Computed values

Formula	Space group	System	Method	V/N [A^3/atom]	measured
antifluorite dimagnesium carbide	-	-	DFT (r2SCAN)	13	-
hexagonal Li$_{2}$Ba	P6/mmm, No. 191	-	DFT (r2SCAN)	38	-
zinc-blende AlAs	F-43m	-	GFN1-xTB (tight binding)	22	volume 22.67 Å³/atom (diffraction)
orthorhombic barium zinc oxysulfide	Cmcm, No. 63	ε_[100] = -2%, uniaxial	MACE-MPA-0 (machine-learned potential)	20	unstrained BaZnOS (Cmcm): volume 19.47 Å³/atom (240 K, diffraction)
rhombohedral Ge$_{9}$Si$_{5}$	R3m, No. 160	-1.6% (0001) biaxial strain	DFT (PBEsol)	21	-
4H-SiC	P63mc	started as P63mc (form 1)	PET-OMAD-S (machine-learned potential)	10	SiC (R3m): volume 10.35 Å³/atom (diffraction)
trigonal ordered Mg$_{0.5}$Zn$_{0.5}$O	P3m1, No. 156	-	SevenNet-l3i5+D3(BJ) (machine-learned potential)	12	-
tetragonal ordered Ta$_{0.5}$Nb$_{0.5}$Ru	P4mm, No. 99	under 4 GPa pressure	DFT (PBEsol)	15	-
tetragonal SnZrPb$_{2}$O$_{6}$	P4mm, No. 99	-	rSCAN	14	-
delta-molybdenum monocarbide	-	under 10 GPa pressure	PET-MAD-S 1.6 (machine-learned potential)	10	-
SrO	P63/mmc	started as wurtzite	PBE+D3	20	SrO (Fm-3m): volume 17.19 Å³/atom (298 K, diffraction)
rhombohedral Cr$_{2}$CN	R-3m, No. 166	non-spin-polarized	DFT (PBEsol)	8	-
CsCl-type CsI	Pm-3m	-	MS2	49	volume 47.62 Å³/atom (diffraction)
monoclinic Co$_{3}$Rh	P2$_{1}$/m, No. 11	-1.5% (100) biaxial strain	SevenNet-l3i5 (machine-learned potential)	12	-
Zr2TiMoN4	I-4m2	+2% biaxial strain in the (001) plane	DFT (PBEsol)	11	-
beta′-ZnAg	-	-2.25% (001) biaxial strain	PET-OMat-S (machine-learned potential)	16	unstrained ZnAg (Pm-3m): volume 15.72 Å³/atom (diffraction)
NbWSn2S8	Cm	+3% uniaxial strain along [100]	PBE+D3(BJ)	21	-
monoclinic ordered Sn$_{0.375}$Si$_{0.625}$	C2/c, No. 15	ε_[100] = -3.6%, uniaxial	DFT (PBE)	25	-
GeSi2O6	C222	-	PET-OMat-S (machine-learned potential)	15	-
orthorhombic W$_{3}$VGe$_{4}$Si$_{4}$	Imm2, No. 44	-	SevenNet-0 (machine-learned potential)	14	-
tetragonal Al$_{3}$PAs$_{2}$	I-4m2, No. 119	ε_[001] = +2.4%, uniaxial	PET-OMat-S (machine-learned potential)	23	-
trigonal MoCrN$_{2}$	P-3m1, No. 164	-1.5% (11-20) biaxial strain	MACE-MPA-0 (machine-learned potential)	9	-
monoclinic B$_{8}$N$_{7}$P	Pm, No. 6	ε_[010] = -0.8%, uniaxial	PET-MAD-S 1.6 (machine-learned potential)	7	-
cubic InPbLi$_{2}$	Fm-3m, No. 225	-	DFT (PBE)	21	-